Calculated properties

| Crystal | Space group | System | expt. | Theory | Result |
|---|---|---|---|---|---|
| Mg6Ti8N7 | P-3m1 | - | - | r2SCAN meta-GGA | B0 113 GPa |
| NbSiSe3 | R-3 | bands: r2scan, kelvin: 600 | - | r2SCAN+DMFT on the frontier bands at 600 K | single-axis instantaneous local moment (frontier-band DMFT) 1.53 Bohr magnetons |
| alpha-GeSe | Pnma, orthorhombic | - | volume 22.57 Å³/atom (diffraction) | r2SCAN+rVV10 | cell volume per atom 23.6 Å³ per atom |
| CuAuGeSe3 | Pna21, orthorhombic | - | - | r2SCAN+rVV10 | cell volume per atom 22.7 Å³ per atom |
| Cu2ZnSiSeS3 | Cm, monoclinic | - | - | HSE06 hybrid DFT | computed smallest direct gap 2.28 eV |
| Tc5Au9Tl26 | P21/m, monoclinic | spin polarization neglected | - | r2SCAN meta-GGA | cell volume per atom 25.9 Å³ per atom |
| RbCdInBi2 | P21/m, monoclinic | (201) facet | - | r2SCAN+rVV10 | surface energy γ 0.36 J m⁻² |
| Pd5Te3 | C2, monoclinic | - | - | r2SCAN+rVV10 | total magnetic moment per atom 0.00 μB/atom |